When Hf6Ga2C (P4/mmm) (on the lattice of Ti6Ga2C) is calculated with PBEsol, the density of states within about 0.2 eV of the Fermi energy is 0.590 states/eV per atom. We ran AM05 on ordered HgSe0.75S0.25 (Amm2) (uniaxially strained by -1.5% along [010]) and found that its V/N is 28.8 Å³ per atom. When ordered CdSn2Se2.5Te0.5 (P3m1) is calculated with r2SCAN, the formation energy from the elements is -0.44 eV per atom. We ran LDA on HfAuAg2 (I4/mmm) and found that its calculated band-gap energy is 0.00 eV. We ran PBEsol on Nb3MoRu2 (P4/mmm) and found that its compression modulus is 246 GPa. We ran HSE06 on SrCu2SiS4 (I-42m) ((001)-plane biaxial strain: +1.2%) and found that its calculated band-gap energy is 2.45 eV. Experimentally, unstrained SrCu2SiS4 (trigonal) has a band gap of 3.4 eV. When ZrTiN2O (C2/m) is calculated with r2SCAN (remark: doubtful: the cell and its end members may not have kept one structure), the ΔE_mix vs. C2/m Ti2N2O and C2/m Zr2N2O is -39.81 meV/atom. We ran HSE06 on ilmenite-type calcium metaplumbate and found that its elastic constant C13 is 72.54 GPa, its elastic constant C33 is 155.8 GPa, its elastic constant C44 is 49.68 GPa, its ν_VRH is 0.316, its polycrystalline P-wave velocity is 5.232 km s⁻¹ and its S-wave velocity of the polycrystalline material is 2.715 km s⁻¹. We ran r2SCAN on Zn2PtO4 (Cmmm) and found that its unit-cell edge length a is 5.995 Å, its unit-cell parameter b is 8.663 Å, its lattice constant c is 3.064 Å, its mass density is 8.134 g/cc, its mean nearest-neighbor separation is 2.055 Å and its avg. distance from Zn to its 6 NNs is 2.157 Å. We ran rVV10 on Nb4Si3GeS4 (I-42m) and found that its V/N is 16.3 Å³ per atom. We ran HISS on In3Ga2N4As (R3m) (uniaxially strained by +2.25% along [0001]) and found that its V/N is 15.7 Å³ per atom. When CaNiSi2 (R-3m) is calculated with MS1, the calculated band-gap energy is 0.00 eV. When Zr8Pt2AgAu (I4/mmm) is calculated with SOGGA, the formation energy from the elements is -0.49 eV per atom. We ran HSE06 on Ba2Pt2Zn (R-3m) and found that its elastic constant C11 is 60.26 GPa, its elastic constant C12 is 22.56 GPa, its elastic constant C13 is 3.54 GPa, its elastic constant C33 is 22.04 GPa and its elastic constant C44 is -2.76 GPa. We ran r2SCAN on WMoRhRu (Pmmm) and found that its wavenumber of the lowest-lying optical phonon at the Brillouin zone centre (negative if imaginary) is 106.9 cm-1, its electron-phonon coupling constant λ is 0.565 and its electron mean free path at room temperature is 7.334 nm. When Zn2SnPbSb4 (I-4) is calculated with r2SCAN+rVV10, the formation energy from the elements is -0.03 eV per atom. When CuGe4SSe4 (R3m) is calculated with WC, the density of states within about 0.2 eV of the Fermi energy is 0.339 states/eV per atom. We ran PBEsol on ruthenium dinitride (Pnnm) and found that its unit-cell edge length a is 4.061 Å, its unit-cell parameter b is 4.859 Å, its lattice constant c is 2.672 Å, its mass density is 8.129 g/cc and its mean nearest-neighbor separation is 1.575 Å. As measured, it has a = 4.073, b = 4.888, c = 2.707 Å (on the paper's own axes). When ZrOTe (P4/nmm) is calculated with PET-OMAD-S (machine-learned potential), the GH is 25.27 GPa, the VRH-averaged elastic modulus E is 65.09 GPa, the elastic constant C11 is 190.0 GPa, the elastic constant C12 is 71.67 GPa, the elastic constant C13 is 16.48 GPa and the elastic constant C33 is 35.58 GPa. We ran HSE06 on Ba2ZrSnO6 (Fm-3m) and found that its calculated band-gap energy is 5.94 eV. Experimentally, BaZr0.5Sn0.5O3 (alloy, Pm-3m) has a band gap of 4.2 eV (UV-vis diffuse reflectance at room temperature). We ran BEEF-vdW on fluorite-type SrCl2 (Fm-3m) and found that its wavenumber of the lowest-lying optical phonon at the Brillouin zone centre (negative if imaginary) is 123.1 cm-1. When ordered Sn0.5Ge3.5C (I-4m2) ((100)-plane biaxial strain: -1%) is calculated with PBEsol, the wavenumber of the lowest-lying optical phonon at the Brillouin zone centre (negative if imaginary) is 29.05 cm-1. We ran LDA on AuInS2 (R-3m) and found that its V/N is 22.8 Å³ per atom. When BaPtSi3 (I4mm) is calculated with LAK, the density of states within about 0.2 eV of the Fermi energy is 0.340 states/eV per atom.